DFT results

* CrInTe4 (space group P2/m), -3% uniaxial strain along [010]: SevenNet-l3i5 (machine-learned potential) volume 29.3 Å^3/atom
* fcc Ir (space group Fm-3m): GFN1-xTB (tight binding) volume 15.2 Å^3/atom [experiment: volume = 14.15 Å³/atom (diffraction)]
* MnCo$_{2}$Sn (space group Fm-3m, no. 225): MACE-MPA-0 (machine-learned potential) volume 13.4 Å^3/atom [experiment: volume = 13.57 Å³/atom (diffraction)]
* Hf$_{2}$PdAs$_{4}$ (space group P-4m2, no. 115): PET-MAD-S 1.6 (machine-learned potential) volume 18.7 Å^3/atom
* CoB (space group Pnma, no. 62), (100)-plane biaxial strain: +1.5%: DFT (PBEsol) volume 7.6 Å^3/atom [experiment: unstrained CoB (Pnma): volume = 7.86 Å³/atom (diffraction)]
* BeHg$_{3}$S$_{2}$Se$_{2}$ (space group R3m, no. 160): PET-MAD-S 1.6+D3(BJ) (machine-learned potential) volume 24.2 Å^3/atom
* Sc6PAs5 (space group C2/m): r2SCAN meta-GGA volume 20.3 Å^3/atom
* TaNb$_{2}$WC$_{4}$ (space group R-3m, no. 166), ordered R-3m structure with 40% unlike-atom pairs: MACE-MPA-0 (machine-learned potential) volume 11.1 Å^3/atom
* Y$_{2}$ZrIr$_{3}$ (space group P4/mmm, no. 123), (001)-plane biaxial strain: -1%: PET-MAD-S 1.6 (machine-learned potential) volume 19.2 Å^3/atom
* Ta$_{2}$Nb$_{2}$VC$_{5}$ (space group R3m, no. 160), (0001)-plane biaxial strain: -0.75%: MACE-MPA-0 (machine-learned potential) volume 10.8 Å^3/atom
* BaPdO$_{3}$ (space group P6$_{3}$mc, no. 186): AM05 volume 15.2 Å^3/atom
* AuInSe$_{2}$ (space group R-3m, no. 166): mBEEF volume 21.9 Å^3/atom
* Ni$_{2}$W$_{2}$Si$_{3}$Ge (space group P4mm, no. 99): MACE-MPA-0 (machine-learned potential) volume 13.2 Å^3/atom
* Ru$_{3}$Ni$_{3}$Ge$_{2}$Si$_{2}$ (space group Cm, no. 8), (010)-plane biaxial strain: +1%: SevenNet-l3i5 (machine-learned potential) volume 14.4 Å^3/atom
* Cu2AlGaO4 (space group P-6m2): r2SCAN meta-GGA volume 10.4 Å^3/atom
* AuCN (space group R3m, no. 160): r²SCAN+rVV10 volume 17.8 Å^3/atom
* WMo$_{2}$O$_{8}$ (space group C2/m, no. 12): MACE-MPA-0 (machine-learned potential) volume 17.8 Å^3/atom
* C$_{6}$H$_{2}$F$_{4}$O$_{2}$ (space group P2$_{1}$/c, no. 14), pressurized to 1 GPa: r²SCAN+D3(BJ) volume 9.8 Å^3/atom
* Mg$_{3}$TiRh$_{4}$ (space group P4/mmm, no. 123), uniaxial strain ε = +1.2% along [001]: r2SCAN meta-GGA volume 14.7 Å^3/atom
* RhSn$_{2}$ (space group I4/mcm, no. 140): LAK volume 20.7 Å^3/atom [experiment: volume = 19.25 Å³/atom (diffraction)]
* Ta$_{5}$Nb$_{4}$ (space group I4/mmm, no. 139), uniaxial strain ε = +1.5% along [001]: DFT (PBEsol) volume 17.7 Å^3/atom
* NpRh$_{2}$Ge$_{2}$ (space group I4/mmm, no. 139), uniaxial strain ε = +3% along [001]: MACE-MPA-0 (machine-learned potential) volume 18.1 Å^3/atom
* SrMoO$_{3}$ (space group Imma, no. 74): PET-OMat-S (machine-learned potential) volume 13.3 Å^3/atom
* Sr2NiF6 (space group P-3m1): HSE06 hybrid DFT volume 12.8 Å^3/atom
* Co$_{4}$RuNi (space group P-6m2, no. 187): r2SCAN meta-GGA volume 11.3 Å^3/atom
* LiNbO3-type MgTiO$_{3}$ (space group R3c, no. 161), (0001)-plane biaxial strain: -2%: HSE06 hybrid DFT volume 9.9 Å^3/atom [experiment: unstrained MgTiO3 (R-3): volume = 10.26 Å³/atom (diffraction)]
* MgSiO3 post-perovskite (space group Cmcm): r2SCAN meta-GGA volume 8.1 Å^3/atom [experiment: MgSiO3 (Pbca): volume = 10.39 Å³/atom (diffraction)]
* C4F12O5Sb2 (space group C2/c), at 1 GPa: vdW-DF3-opt1 volume 12.8 Å^3/atom [experiment: C4F12O5Sb2 (C2/c) at ambient pressure: volume = 14.76 Å³/atom (diffraction)]
* MgSnPSb (space group I2$_{1}$2$_{1}$2$_{1}$, no. 24): TPSS volume 29.9 Å^3/atom
* Fe$_{6}$GaTl (space group P4/mmm, no. 123), (001)-plane biaxial strain: +0.75%: CHGNet 0.3.0 (machine-learned potential) (remark: doubtful: it relaxed to a cell whose proportions differ from the given one's by over 8%) volume 13.4 Å^3/atom
* Sr$_{3}$Pb$_{3}$N$_{2}$Bi$_{2}$ (space group P-3m1, no. 164), pressurized to 3 GPa: r2SCAN meta-GGA volume 26.3 Å^3/atom
* Ti$_{7}$C$_{2}$N$_{5}$ (space group C2/m, no. 12), pressurized to 8 GPa: r2SCAN meta-GGA volume 9.4 Å^3/atom